Computed values

## barium strontium lead oxide (Ba2SrPb3O9) (space group Pm, no. 6)
PBEsol results
mean distance from the Pb site to its 6 nearest neighbours: 2.149 Å

## Tl2Li2SnS4 (space group Ibam)
PBE results
calculated smallest direct gap: 2.191 eV

## beta1-Ni3Si, P = 2.5 GPa
revPBE results
calculated band gap: 0.00 eV
experiment: Ni3Si (Pm-3m) at ambient pressure: band gap 0 eV (metallic, no gap)

## ordered Al0.5In0.5N (space group Pm, no. 6)
PBEsol results
volume: 10.5 Å³ per atom

## MnFe4Co3 intermetallic (space group Cmm2, no. 35), -1.5% equibiaxial strain in (001)
PBE results
lattice constant a: 2.768 Å
lattice constant b: 3.974 Å
lattice constant c: 16.25 Å
density: 8.451 g/cm³
mean distance to the nearest neighbour: 2.422 Å
shortest distance from Fe to its first shell of neighbours: 2.422 Å

## Ag3Cu3Sn2 intermetallic (space group Pm, no. 6), -0.75% equibiaxial strain in (001)
PET-OMAD-S (machine-learned potential) results
energy relative to the unstrained cell: 0.413 meV/atom
mean in-plane stress, positive in tension: -0.549 GPa

## FeNa3P2O8 (space group C2/c, no. 15)
PBE+U results
energy of formation: -2.50 eV per atom

## FeMnP2Se6, sheet
HSE06 results
largest spin moment on one atom: 4.447 μB

## Ag4AsF (space group R-3m, no. 166)
PBE+D3(BJ) results
volume: 17.2 Å³ per atom

## Hg2Cd3S3Se2 (space group R3m, no. 160)
PBEsol+D3 results
lowest optical phonon at the zone centre (negative if imaginary): 15.65 cm⁻¹

## IrCo4Ni2 intermetallic (space group Cm, no. 8), +3.6% shear, axes [100] and [010]
LDA results
density of states within about 0.2 eV of the Fermi level: 1.372 states/eV per atom
spin polarisation near the Fermi level: -26.38 %
largest spin moment on one atom: 1.552 μB
energy relative to the unstrained cell: 4.540 meV/atom
shear stress: 3.784 GPa

## Ge2SbAsS5 (space group P3m1, no. 156)
LDA results
mean electron mass: 0.43 electron masses

## NiAs-type MoN (space group P6_3/mmc, no. 194), +2.4% [0001] uniaxial strain, lateral dimensions fixed
PBE results
mean distance to the nearest neighbour: 2.198 Å
shortest distance from Mo to its first shell of neighbours: 2.198 Å
longest distance from Mo to its first shell of neighbours: 2.198 Å

## lutetium gallium aluminum oxide (Lu2GaAlO6) (space group R3, no. 146)
PBE results
calculated band gap: 3.50 eV

## scandium cobalt boride (Sc2Co5B4) (space group Pbam, no. 55)
PBE results
largest spin moment on one atom: 0.000 μB

## L12 SnPd3 (space group Pm-3m, no. 221)
HSEsol results
calculated band gap: 0.00 eV

## Ba2ZrTaO6 (space group P4/mmm), +2% uniaxial strain along [100], other dimensions held
PBE results
density of states within about 0.2 eV of the Fermi level: 0.205 states/eV per atom
energy relative to the unstrained cell: 4.826 meV/atom
uniaxial stress, positive in tension: 5.475 GPa

## SnAs2P2I2 (space group R3m, no. 160)
PBE+D3(BJ) results
remark: doubtful
density of states within about 0.2 eV of the Fermi level: 0.200 states/eV per atom

## cubic PbHfO3 (space group Pm-3m)
r²SCAN results
volume: 14.0 Å³ per atom
experiment: PbHfO3 (Pbam): volume 14.10 Å³/atom (100 K, diffraction)

## ordered ZnTe0.25Se0.75 (space group R3m, no. 160)
MACE-MPA-0+D3(BJ) (machine-learned potential) results
energy of formation: -0.59 eV per atom

## Mo2W2Se7Te (space group Cm, no. 8), -0.75% equibiaxial strain in (100)
LDA results
calculated band gap: 0.87 eV

## Nb4V2C3N3 (space group P3m1), +3% biaxial strain in the (11-20) plane, other dimensions held
PBEsol results
mean distance to the nearest neighbour: 2.143 Å
shortest distance from C to its first shell of neighbours: 2.033 Å
longest distance from C to its first shell of neighbours: 2.298 Å

## bismuth ruthenium aluminum oxide (BiRuAl2O6) (space group R3, no. 146)
PET-OMat-S (machine-learned potential) results
volume: 10.8 Å³ per atom

## wurtzite CdSe (space group P6_3mc, no. 186)
PET-MAD-S 1.6 (machine-learned potential) results
lowest optical phonon at the zone centre (negative if imaginary): 38.93 cm⁻¹